Simulation summary

NiCu₂(001) slab (space group I4/mmm), 15.8 Å slab / PBE / work function φ: 4.64 eV
molybdenum (Mo), (110) surface, 8.9 Å slab / r2SCAN+rVV10 / work function φ: 4.76 eV [expt.: work function 4.83 eV (single crystal, (110) face, field emission Fowler-Nordheim slope)]
PdAuAl₄(112̄0) slab (space group R3̄m), 6.4 Å slab / LDA / work function φ: 4.73 eV
MoReS₂Se₂ (space group Cm), two-dimensional crystal, 2L / optB88-vdW (remark: doubtful) / work function φ: 4.66 eV
disilicon carbide (Si₂C) (space group Fd3̄m), (001) surface, 4.0 Å slab / r2SCAN / work function φ: 4.21 eV
full-Heusler NbFe2Al (space group Fm-3m), (110) surface, 4.2 Å film / PBE (remark: doubtful) / work function φ: 4.43 eV
ThNi, (100) film, about 14 Å thick, with La for the outermost Th / LDA / work function φ: 2.56 eV
NiSiAs(110) slab (space group F4̄3m), 5.9 Å slab / revPBE / work function φ: 4.65 eV
hcp Ag (space group P63/mmc), (0001) surface, 16.4 Å film / PBEsol (remark: doubtful: the k-mesh, or the interpolation on it, may be too coarse) / work function φ: 4.66 eV [expt.: Ag (Fm-3m): work function 4.26 eV (flagged relatively uncertain, photoemission)]
Sb₄Se₃Te₃(010) slab (space group C2/m), 6.2 Å slab / LDA / work function φ: 4.99 eV
zincblende tantalum carbide(110) slab, 5.1 Å slab / r2SCAN / work function φ: 3.97 eV [expt.: TaC (Fm-3m): work function 4.38 eV]
NaCl-type indium monoselenide(110) slab, 10.5 Å slab / LDA / work function φ: 4.63 eV [expt.: InSe (R3m): work function 4.5 eV ((001) face, XPS secondary-electron cutoff)]
SrNi₂Ge₂(101) slab (space group I4/mmm), 3.8 Å slab / r2SCAN+rVV10 / work function φ: 4.69 eV
Au₃Ag(010) slab (space group C2/m), 5.7 Å slab / PBEsol / work function φ: 4.85 eV
orthorhombic copper germanium selenide(100) slab, 6.1 Å slab / PBE / work function φ: 5.14 eV
Hf₂Zr₂S₄Te₃Se, two-dimensional crystal / AM05 / work function φ: 5.08 eV
tantalum disulfide (TaS₂), neutral Ta-site vacancy in a sheet, simulation box of 36 atoms / WC / work function φ: 6.00 eV
molybdenum diphosphide (MoP₂) (space group Cmc2₁), (010) surface, 11.1 Å slab / r2SCAN / work function φ: 4.87 eV
WGeSi (space group I4mm), (110) surface, 4.6 Å film / PBEsol / work function φ: 4.56 eV
lanthanum monoselenide (LaSe), (001)-oriented slab, ~9 Å thick, outermost La replaced by Lu / PBE / work function φ: 3.11 eV
MnP-type platinum silicide(001) slab, 9.0 Å slab / PBE / work function φ: 4.80 eV [expt.: PtSi (Pnma): work function 5.4 eV (300 K)]
FeCo2 (space group P-3m1), (0001) surface, 18.5 Å film / PBEsol / work function φ: 4.83 eV
iridium oxide (IrO₂) (space group P4₂/mnm), (001) surface, 7.9 Å slab / PBEsol / work function φ: 5.06 eV
YMnAs2 (space group P4/nmm), (100) surface, 7.7 Å film / PBEsol / work function φ: 3.91 eV